DFT results

crystal  space group  experiment  functional  remark  highest optical phonon frequency at Γ [cm^-1]
wolframite-type nickel tungsten oxide  -  highest zone-centre phonon = 892 cm⁻¹ (monoclinic wolframite, single crystal, 300 K, polarized Raman scattering)  r2SCAN+D3  without LO-TO splitting  878
chalcopyrite CuGaS2  I-42d  highest zone-centre phonon = 372 cm⁻¹ (chalcopyrite, Raman spectroscopy)  LAK  without LO-TO splitting  351